Task: estimate the r²SCAN+D3(BJ) result for monoclinic HfPtSe2Te2 (Cm).
Answer: atomic volume 26 Å^3/atom

Q: What does r²SCAN+rVV10 give for Sc2ZrN2 (Immm)?
A: The density of states N(E) averaged over approximately E_F ± 0.2 eV is 0.501 states/eV per atom.

Q: What does r²SCAN give for CuInTe2 (I-42d) (-1.5% biaxial strain in the (110) plane)?
A: The lowest ω_opt(Γ) (< 0 if imaginary) is 49.53 cm⁻¹.

Task: estimate the PBEsol result for orthorhombic C4HfMo2Ta (Cmmm).
Answer: bulk elastic modulus 324 GPa

Q: What does PBEsol give for In2Al5Sb4As3 (R3m) (at 3 GPa)?
A: The atomic volume is 27 Å^3/atom.

Task: estimate the r²SCAN result for orthorhombic AuKS (Cmcm).
Answer: atomic volume 28 Å^3/atom
As measured, it has a volume of 26.89 Å³/atom (diffraction).

Task: estimate the PBE0+SOC result for orthorhombic Ca2O4Si (Fddd).
Answer: calculated min. direct gap 6.949 eV, arithmetic mean of the Voigt and Reuss shear moduli 49.17 GPa, E_Hill 127.7 GPa, VRH Poisson's ratio 0.298, aggregate compressional wave velocity V_P 7.417 km/s and polycrystalline transverse sound velocity 3.978 km/s
Experimentally, Ca2O4Si (phase not stated) has a Young's modulus of 140 GPa.

Task: estimate the r²SCAN result for hexagonal Se2TlY (P63/mmc) (+2% biaxial strain in the (0001) plane, other dimensions held).
Answer: E(ε) − E(0) 7.096 meV atom⁻¹ and mean in-plane stress σ_∥ (positive = tensile) 1.877 GPa

Q: What does LDA give for trigonal S2Si (P3221) (at 3 GPa) (remark: without LO-TO splitting)?
A: The highest-frequency Γ mode without LO–TO splitting is 553 cm⁻¹.
Experimentally, S2Si (bulk chain structure of edge-sharing tetrahedra, Ibam) at ambient pressure has a highest zone-centre phonon of 630 cm⁻¹ (Raman).

Task: estimate the HSE12 result for trigonal GeSSe5Si2 (P3m1).
Answer: calculated band-gap energy 1.0 eV

Task: estimate the PBEsol+DMFT result for orthorhombic TiW3 (Ama2).
Answer: calculated band-gap energy 0.0 eV

Task: estimate the vdW-DF result for YScCTe (P-3m1).
Answer: density of states N(E) averaged over approximately E_F ± 0.2 eV 0.206 states/eV per atom

Task: estimate the Stillinger-Weber (force field) result for Cd3HgS3Se (R3m).
Answer: elastic stiffness c44 31.74 GPa, VRH Poisson's ratio 0.261, aggregate compressional wave velocity V_P 4.280 km/s, polycrystalline transverse sound velocity 2.434 km/s and Debye characteristic temperature from elastic data 273.3 K

Q: What does PBEsol give for rhombohedral Ga5N3Sb2 (R3m)?
A: The atomic volume is 16 Å^3/atom.

Task: estimate the LDA result for α-BLi3N2 (at 5 GPa).
Answer: atomic volume 8 Å^3/atom
Experimentally, BLi3N2 (P42/mnm) at ambient pressure has a volume of 9.45 Å³/atom (diffraction).

Task: estimate the PBEsol result for monoclinic O2Te (C2) (-3% biaxial strain in the (100) plane) (remark: doubtful: it relaxed to a cell whose proportions differ from the given one's by over 8%; without LO-TO splitting).
Answer: highest-frequency Γ mode without LO–TO splitting 734 cm⁻¹
Experimentally, unstrained O2Te (alpha-O2Te tetragonal, P41212) has a highest zone-centre phonon of 784 cm⁻¹ (single crystal, polarized Raman).